Computed values

We ran HSE06 on 1:2 ordered perovskite Ba3MgTa2O9 and found that its calculated band gap is 4.93 eV.
In the lab, GaN (F-43m) shows a zone-centre TO phonon of 555 cm⁻¹ (zincblende, 298 K, Raman). We ran r2SCAN-L on zinc-blende GaN (space group F-43m) and found that its TO(Γ) frequency is 532 cm^-1.
As measured, GeP (C2/m) has a volume of 20.75 Å³/atom (90 K, diffraction). We ran PBE+D3 on monoclinic GeP and found that its volume per atom is 19.7 Å^3/atom.
Experiment gives CsSbS2 (P21/c) a = 7.715, c = 7.059 Å (structure determination, on the paper's own axes). When CsSbS2 (space group P21/c) is calculated with MS2, the lattice parameter a is 7.652 Å, the unit-cell parameter b is 9.968 Å, the length of lattice vector c is 7.155 Å and the β is 102.67 degrees.
We ran HSEsol on alpha-Mg3Sb2 and found that its calculated lowest direct bandgap is 1.76 eV.
Experiment gives Co2TiAl (Fm-3m) a = 5.846 Å (L21 Heusler, polycrystal, X-ray Debye-Scherrer). When Heusler Co2TiAl is calculated with HSEsol, the lattice parameter a is 5.811 Å.
When ZrSiS (space group P4/nmm) is calculated with r2SCAN+rVV10, the longitudinal acoustic velocity (vL) is 7.36 km/s, the shear wave velocity is 4.44 km/s and the Debye temperature θD is 567 K.
As measured, ThS2 (Pnma) has a volume of 22.25 Å³/atom (diffraction). When PbCl2-type ThS2 is calculated with MS2, the volume per atom is 22.2 Å^3/atom.
Experiment gives Ba5Nb4O15 (P-3m1) a static permittivity of 39 (ceramic, at microwave frequency). When trigonal Ba5Nb4O15 (space group P-3m1, No. 164) is calculated with r2SCAN+rVV10, the low-frequency dielectric constant is 54.5.
We ran LDA on CeCoIn5 (space group P4/mmm) and found that its spin magnetic moment μS on the cerium atom is 0.46 μ_B and its spin magnetic moment μS on the cobalt atom is 0.01 μ_B.
We ran vdW-DF3-opt2 on chalcopyrite AgFeSe2 (space group I-42d) and found that its volume per atom is 23.3 Å^3/atom.
When GdFeO3 (Pnma) is measured, the formation enthalpy is -1360 kJ/mol, or -2.82 eV/atom (298.15 K, solid-state electrochemical cells and DSC). We ran PBE on orthorhombic GdFeO3 (space group Pnma, No. 62) and found that its ΔHf is -2.38 eV/atom.
In experiments on TbO2 (Fm-3m), the optical gap is 2.0 eV (for charge transfer from O 2p to Tb 4f, at an unstated temperature, by diffuse reflectance). We ran PBE0 on fluorite TbO2 (4f electrons in the valence) and found that its calculated lowest direct bandgap is 3.44 eV.
When BaMoO4 (I41/a) is measured, the highest zone-centre phonon is 892 cm⁻¹ (spontaneous Raman). We ran r2SCAN+D3 on tetragonal BaMoO4 (remark: without LO-TO splitting) and found that its top zone-centre optical mode is 910 cm^-1.
We ran HSE06+D3 on pyrochlore-type La2Zr2O7 and found that its elastic stiffness constant C33 is 298 GPa, its elastic stiffness constant C44 is 100 GPa and its elastic stiffness constant C66 is 100 GPa.
When IrGe (Pnma) is measured, a = 5.611, b = 3.49, c = 6.281 Å (diffraction, on the paper's own axes). We ran PBEsol on orthorhombic IrGe (space group Pnma, No. 62) and found that its lattice parameter a is 5.556 Å, its unit-cell parameter b is 3.548 Å and its length of lattice vector c is 6.259 Å.